## Ag₄Ge₂S₄TeSe (Cm, #8), biaxial ε_∥ = +1%, (001) plane
r2SCAN results
harmonic mean of the directional hole effective masses: 0.271 m₀
strain energy: 1.022 meV/atom
mean in-plane stress σ_∥ (positive = tensile): 0.737 GPa

## In₃GaAl₂Sb₆ (Pmm2, #25)
r2SCAN results
harmonic mean of the directional hole effective masses: 0.091 m₀

## MgNi₂Ga (Fm-3m, #225)
LAK results
volume per atom: 13.0 A^3/atom

## NbW₆Al (R-3m, #166)
r2SCAN results
elastic constant C33: 451.1 GPa
elastic constant C44: 98.98 GPa
ν (Hill average): 0.319
longitudinal wave speed c_L in a polycrystal: 5.118 km/s
polycrystalline transverse sound velocity: 2.639 km/s
Debye temperature derived from elastic moduli: 349.3 K

## Mn₃FePt₄ (P4/mmm, #123)
r2SCAN results
remark: not the ground state
compression modulus: 184 GPa

## Pb₄GeS₅ (I4, #79)
HSE06 results
calculated E_gap: 1.06 eV

## CrB-type MnB, biaxial ε_∥ = +3%, (001) plane
HSE06 results
average DOS within approximately ±0.2 eV of the Fermi level: 0.269 states/eV per atom
spin polarization around the Fermi energy: -16.89 %
highest spin magnetic moment among all atomic sites: 2.813 μ_B

## wurtzite ZnO, strained +1.5% in shear between [11-20] and [1-100]
rSCAN results
calculated direct band gap: 1.233 eV
observed: unstrained ZnO (wurtzite, P63mc): band gap = 3.37 eV

## TiV₂MoO₆ (R3, #146)
LDA results
highest spin magnetic moment among all atomic sites: 1.386 μ_B

## In₃Al₂N₃As₂ (Cm, #8)
AM05 results
enthalpy of formation: -0.29 eV atom⁻¹

## Mn₃Ge (P6₃/mmc, #194), under uniaxial strain of +2.4% in the [1-100] direction
PBEsol results
avg. transverse strain ε_T: -0.770 %

## TaNbPtS₆ (Cm, #8)
SCAN results
remark: doubtful: it includes the strain energy of another functional's geometry
enthalpy of formation: -0.92 eV atom⁻¹

## SiS₂ (P6₃22, #182)
HSE12s results
calculated direct band gap: 2.866 eV

## Cr₂P (Pnma, #62)
PBEsol results
average DOS within approximately ±0.4 eV of the Fermi level: 1.038 states/eV per atom
spin polarization around the Fermi energy: 1.46 %
highest spin magnetic moment among all atomic sites: 1.018 μ_B

## Ni₆CoAl (P4/mmm, #123)
mBEEF results
average DOS within approximately ±0.2 eV of the Fermi level: 0.872 states/eV per atom
spin polarization around the Fermi energy: -72.71 %
highest spin magnetic moment among all atomic sites: 1.978 μ_B

## 2H-ZnS
LDA results
volume per atom: 18.6 A^3/atom
observed: volume = 19.81 Å³/atom (diffraction)

## TiMo₅NiPt (Pmm2, #25), same cell size and shape as TiTa₅NiPt
BEEF-vdW results
calculated E_gap: 0.00 eV

## Cd4MgS3Te2 (Cm)
HSE06 results
calculated E_gap: 1.68 eV

## Heusler MnCo2Si (Fm-3m), -2.4% biaxial strain in the (001) plane
LDA results
average DOS within approximately ±0.2 eV of the Fermi level: 0.545 states/eV per atom
Fermi velocity averaged over the Fermi surface: 3.344 10⁵ m/s
spin polarization around the Fermi energy: 10.61 %
highest spin magnetic moment among all atomic sites: 2.802 μ_B
strain energy: 12.78 meV/atom
mean in-plane stress σ_∥ (positive = tensile): -6.712 GPa
observed: unstrained MnCo2Si (Heusler, Fm-3m): ordered moment = 3.57 μB (for Mn)

## CuS (R3m, #160)
r2SCAN results
density: 4.609 g cm⁻³
mean nearest-neighbor separation: 2.232 Å
lattice parameter a: 3.594 Å
unit-cell edge length c: 46.18 Å
average of the 4 shortest interatomic distances from the Cu site: 2.239 Å
observed: CuS (covellite, P63/mmc): density = 4.76 g/cm³ (natural, 0.14% Fe, 0.11% insoluble)

## SrCuOF (P4/nmm)
vdW-DF3-opt2 results
volume per atom: 13.4 A^3/atom

## TiRh₄Al₅ (P4/mmm, #123), biaxial ε_∥ = -2.25%, (001) plane
PET-OMat-S (machine-learned potential) results
strain energy: 11.71 meV/atom
mean in-plane stress σ_∥ (positive = tensile): -5.938 GPa

## Au₂Cu (Cmmm, #65)
RPA@r²SCAN results
enthalpy of formation: -0.04 eV atom⁻¹

## BaCu₂SiSe₄ (I222, #23), under uniaxial strain of +1.6% in the [100] direction
GLLB-SC results
calculated E_gap: 2.26 eV
observed: unstrained BaCu2SiSe4 (trigonal): band gap = 2.62 eV (single crystal)

## CaZn₂O₃ (Immm, #71)
DSH results
calculated E_gap: 4.17 eV

## CrSeBr (C2/m, #12), all spins aligned parallel
r²SCAN+rVV10 results
highest spin magnetic moment among all atomic sites: 2.951 μ_B

## Ag₂CuAl₂ (I4/mmm, #139)
HSE06 results
calculated E_gap: 0.00 eV

## YIn₂AlN₄ (P4/mmm, #123)
HSE06 results
calculated direct band gap: 1.414 eV

## Sr₃Ag₂Zn₂Sb₄ (P-3m1, #164), strained +4.5% in shear between [1-100] and [0001]
r2SCAN results
calculated E_gap: 0.00 eV

## Co3Mo2Al (P4/mmm)
r2SCAN results
enthalpy of formation: -0.07 eV atom⁻¹

## ZrCoNiCu (Pmmm), on the lattice of TiCoNiCu
PBEsol results
net spin moment: 0.00 Bohr magnetons per atom

## Pb₂FeTaO₆ (Pmm2, #25), under uniaxial strain of +1% in the [001] direction
PBEsol results
remark: not the ground state
volume per atom: 12.7 A^3/atom